Computed values

(101)-oriented monoclinic MnSbS2Br surface [C2/m, #12] by r2SCAN+rVV10 -> E_surf 0.35 J m⁻²
tetragonal Pt4Ge8P [P4mm, #99] by r2SCAN -> V/N 19.0 Å³/atom
(010)-oriented orthorhombic Y2In12Sn10PTe23 surface [Imm2, #44] by r2SCAN+rVV10 -> E_vac − EF 4.45 eV
C40 TaSi2 [P6222] by r2SCAN+rVV10 -> modulus of elasticity in shear 160 GPa, modulus of elasticity in tension 378 GPa; vs expt.: shear modulus 151 GPa (295 K, resonant ultrasound spectroscopy), Young's modulus 357 GPa
monoclinic BaB4N5H [P2_1/c, #14] by r2SCAN -> formation energy per atom -1.20 eV atom⁻¹
monoclinic La2NiCu2 [C2/m, #12] by r2SCAN -> V/N 21.9 Å³/atom
(001)-oriented tetragonal TiMoTe surface [I4/mmm, #139] by r2SCAN -> r2SCAN E_ads(H2O, molecular) -0.75 eV
Zn3Re4Si5O6N10 [R3m], (0001) surface by PBEsol (remark: may be polar) -> E_surf 1.96 J m⁻²
monoclinic In4B9N13 [Cm, #8] by r2SCAN -> magnetization M 0.00 Bohr magnetons per atom
triclinic Fr2PbO2 [P-1, #2] by r2SCAN -> magnetization M 0.00 Bohr magnetons per atom
LiBiS2 [Fdd2], (111) surface by r2SCAN -> E_surf 0.33 J m⁻²
monoclinic Zn8Ta7O24(PO4) [Pm, #6] by r2SCANh -> D_calc 6.52 g/cm^3, energy relative to competing phases 96 meV atom⁻¹
(102)-oriented tetragonal Nb5Ge3B surface [I4/mcm, #140] by r2SCAN (remark: perhaps lowered by a distortion) -> E_surf 1.59 J m⁻²
orthorhombic In4SeS5 [Pmmn, #59] by HSE06 -> calculated minimum direct band gap 1.26 eV
rhombohedral BaMgNi3O8 [R-3m, #166] by r2SCAN+U -> magnetization M 0.00 Bohr magnetons per atom
Rb2CdSn2S4 [Iba2], (110) surface by r2SCAN -> ionization potential (IP) 4.37 eV
NaNdMnWO6 [Pc] by HSE06 (remark: 4f moments left out) -> magnetization M 0.00 Bohr magnetons per atom
Dy2Ru2Sn [Immm] by r2SCAN -> modulus of elasticity in shear 41 GPa, modulus of elasticity in tension 110 GPa
tetragonal Ba3NiScGeO4 [P4/nmm, #129] by r2SCAN+rVV10 -> V/N 18.4 Å³/atom
hexagonal V7N9 [P6_3/mcm, #193], spin polarisation off by r2SCAN -> calculated E_gap 0.00 eV
KSc21Te32 [P2/m] by HSE06 -> calculated minimum direct band gap 0.72 eV
V6CrIr [I4/mmm] by r2SCAN -> formation energy per atom -0.27 eV atom⁻¹
orthorhombic MgSe [Cmc2_1, #36] by r2SCAN -> formation energy per atom -1.40 eV atom⁻¹; vs expt.: MgSe (phase not stated): formation enthalpy -65.2 kcal/mol (298 K)
orthorhombic LiGaAl2O2N2 [Pmc2_1, #26] by HSE06 -> calculated minimum direct band gap 4.86 eV
(001)-oriented monoclinic CsCuHfSe3 surface [P2_1/m, #11] by the study of adsorption in HSE06 (starting from r2SCAN+rVV10's structures) -> energy of adsorption of CO from the Heyd–Scuseria–Ernzerhof (HSE06) functional -0.53 eV
tetragonal CsSn2Br5 [I4/mcm, #140] by r2SCAN+rVV10 -> D_calc 4.73 g/cm^3, energy relative to competing phases -21 meV atom⁻¹, cohesive energy of the solid 3.07 eV atom⁻¹
tetragonal Mn2Co2Ni2SnGe [P-4m2, #115] by r2SCAN -> V/N 12.6 Å³/atom
KSc2Sb2 [I4/mmm], face: (0 0 1) by a learned potential, on slabs that it relaxed and DFT didn't -> ⟨γ⟩_Wulff (MLIP-relaxed slabs, not DFT-relaxed) 0.50 J m⁻², fractional contribution of the dominant facet family to the Wulff surface area, using MLFF-relaxed rather than DFT-relaxed slabs 51 %, equilibrium crystal shape (ECS) flatness (slabs relaxed by ML potential, not DFT) 2.76, equilibrium crystal shape (ECS) elongation from MLFF-relaxed slabs without DFT relaxation 1, ECS sphericity from MLFF-relaxed slabs without DFT relaxation 0.78, {001} contribution to the surface area of the equilibrium crystal shape (ECS), from slabs optimized with an ML potential rather than DFT 36 %
(0001)-oriented hexagonal ThGe surface [P6_3/mmc, #194] by r2SCAN -> E_surf 1.56 J m⁻²
GdBi31O16Se32 [P4mm] by r2SCAN+rVV10 -> V/N 23.8 Å³/atom
cubic CoIn2S4 [Fd-3m, #227] by HSE06 -> calculated minimum direct band gap 1.98 eV
rhombohedral Sr6C32F7 [R3, #146] by r2SCAN -> formation energy per atom -0.96 eV atom⁻¹